First-principles data

DFT (PBEsol) run on rutile IrO2, +2.4% (001) biaxial strain finished: lattice parameter a = 4.579 Å, c lattice constant = 3.104 Å, density ρ = 11.44 g/cm3, average distance from each atom to its closest neighbor = 1.982 Å, minimum first-shell distance around O = 1.982 Å, distance from O to its farthest first-shell neighbor = 1.996 Å [expt.: unstrained IrO2 (P42/mnm): a = 4.498 Å (powder, X-ray diffraction), density 11.7 g/cm³]
PET-OMAD-S (machine-learned potential) run on half-Heusler LiZnN (remark: without LO-TO splitting) finished: highest Γ-point phonon frequency = 479 cm⁻¹
WC run on TaW (P4/nmm) finished: density of states N(E) averaged over approximately EF ± 0.2 eV = 0.596 states/eV per atom, mean carrier speed at the Fermi energy = 7.301 10⁵ m/s
GW (G0W0@PBEsol) run on rock-salt SrSe, shear strain of +4.5% between the [001] and [110] directions finished: theoretical smallest direct gap = 3.950 eV [expt.: unstrained SrSe (NaCl type, Fm-3m): smallest direct gap 4.47 eV (single crystal, 2 K, direct gap at X point)]
DFT (PBE) run on antifluorite Rb2S (Fm-3m) finished: theoretical VBM–CBM gap = 1.97 eV
DFT (PBEsol) run on Pt2Al3 (P-3m1, no. 164), same cell size and shape as Pt2Cu3 finished: average distance from each atom to its closest neighbor = 2.443 Å, mean distance between the Al site and its first-shell neighbors = 2.685 Å
DFT (PBEsol) run on kotulskite (PdTe) (P63/mmc, no. 194), at p = 3 GPa finished: lattice parameter a = 4.126 Å, c lattice constant = 5.565 Å, density ρ = 9.475 g/cm3, average distance from each atom to its closest neighbor = 2.758 Å, minimum first-shell distance around Te = 2.758 Å, distance from Te to its farthest first-shell neighbor = 2.758 Å [expt.: PdTe (NiAs-type hexagonal, P63/mmc) at ambient pressure: a = 4.152, c = 5.671 Å (powder X-ray diffraction); PdTe (kotulskite, nickeline type, P63/mmc) at ambient pressure: density 9.18 g/cm³]
PET-OMAD-S (machine-learned potential) run on SrH2 (Fm-3m, no. 225) (remark: without LO-TO splitting) finished: highest Γ-point phonon frequency = 852 cm⁻¹
DFT (PBEsol) run on cubic AlSb finished: volume = 29.3 Å³/atom [expt.: volume 28.86 Å³/atom (diffraction)]
DFT (PBEsol) run on Al2NP (P-4m2, no. 115) finished: ΔHf = -0.76 eV/atom
DFT (PBEsol) run on cristobalite-like GeSe2 (I-42d, no. 122) (remark: without LO-TO splitting) finished: highest Γ-point phonon frequency = 290 cm⁻¹
r2SCAN meta-GGA run on half-Heusler ScNiSb (F-43m), at 5 GPa finished: effective mass of electrons = 0.78 m₀
DFT (PBEsol) run on ordered Hg0.5Zn0.5Te (P-4m2, no. 115) finished: volume = 31.2 Å³/atom
PET-OMat-S (machine-learned potential) run on Cs2SnBr4Cl2 (I4/mmm, no. 139) finished: aggregate shear-wave velocity VS = 1.027 km s⁻¹, Debye temperature ΘD from the average sound velocity = 101.2 K
DFT (PBEsol) run on c-BAs, at p = 7.5 GPa (remark: without LO-TO splitting) finished: highest Γ-point phonon frequency = 727 cm⁻¹ [expt.: BAs (zinc blende, F-43m) at ambient pressure: highest zone-centre phonon 698 cm⁻¹ (single crystal, 294 K, Raman spectroscopy)]
PET-OMAD-S (machine-learned potential) run on alpha-Ti finished: volume = 16.7 Å³/atom [expt.: volume 17.66 Å³/atom (diffraction)]